Compound  Symmetry  measured  Functional  Compression modulus [GPa]
Ba2AlNbO6 (barium aluminum niobate)  P4/mmm, No. 123  -  GGA-PBE  151
SrCo2  Fd-3m  -  PET-OMat-S (machine-learned potential)  68
Hf3Zr2N5  R-3m  -  MACE-MPA-0 (machine-learned potential)  264
Ni3Sn2Bi2  Cm, No. 8  -  PET-OMat-S (machine-learned potential)  85
ordered Mg1.5Zn1.5WN4  Pm, No. 6  -  SevenNet-l3i5 (machine-learned potential)  121
ordered YSc0.5Ga0.5N2  R3m, No. 160  -  GGA-PBEsol  186
β-brass (CuZn)  Pm-3m  bulk modulus 116.2 GPa (from measured elastic constants)  GGA-PBE  114
Zr4ZnGeC2  P-6m2  -  SevenNet-0 (machine-learned potential)  117